Experiment gives Ba2BiTaO6 (R-3) a band gap of 3.2 eV (film, 40 nm, optical absorption). r2SCAN-L gives monoclinic Ba$_2$BiTaO$_6$ (under biaxial strain of +2% in the (100) plane) a calculated lowest direct band-gap energy E$_{dir}$ of 2.683 eV. HSE06 hybrid DFT predicts that MgPbZnSe$_3$ in #156 has a calculated lowest direct band-gap energy E$_{dir}$ of 2.043 eV. r2SCAN meta-GGA predicts that Ba2LuPO6 in Fm-3m (+1.6% biaxial strain in the (001) plane) has a static relative permittivity of 25. PBEsol+SOC gives Ce$_3$Tl$_3$Se$_2$STe$_3$ in #8 a net spin moment of 0.2 μB per atom. HISS+SOC gives ZnIn$_2$SnAs$_4$ in #121 a calculated lowest direct band-gap energy E$_{dir}$ of 0.673 eV. rVV10 predicts that TiTa3 in Immm (at 8 GPa) has a volume of 18 Å³ per atom. DFT (PBEsol) gives RbBaSrO$_6$I in #146 (remark: without LO-TO splitting) a highest-frequency Γ mode without LO–TO splitting of 672 cm-1. HSE06 hybrid DFT gives In$_3$Ga$_2$P$_3$As$_2$ in #44 (under biaxial strain of +2% in the (001) plane) a calculated band gap of 1.1 eV. RPA@r2SCAN gives NaClF$_2$ in #12 (remark: doubtful: it includes the strain energy of another functional's geometry) a ΔH$_f$ of -1.7 eV per atom. HSE06@PBE predicts that γ-potassium nitrate has a calculated lowest direct band-gap energy E$_{dir}$ of 5.165 eV. SG4 predicts that BeZnSe2 in R-3m has a volume of 16 Å³ per atom. r2SCAN+D3(BJ) gives ordered Bi$_2$Se$_{0.5}$Te$_{2.5}$ in #12 a ΔH$_f$ of -0.3 eV per atom. BEEF-vdW gives Ca4H6BrCl in C2/m a K$_0$ of 40 GPa. BEEF-vdW predicts that MgYAuGa in #216 has a density of states within about 0.2 eV of the Fermi energy of 0.334 states/eV per atom and a Fermi-surface average of v$_F$ of 8.394 10⁵ m/s. rVV10 predicts that Li2Bi2O2SSe in P4mm has a calculated lowest direct band-gap energy E$_{dir}$ of 1.404 eV. PET-OMat-S (machine-learned potential) gives BAlIn2N3P in Amm2 a K$_0$ of 133 GPa.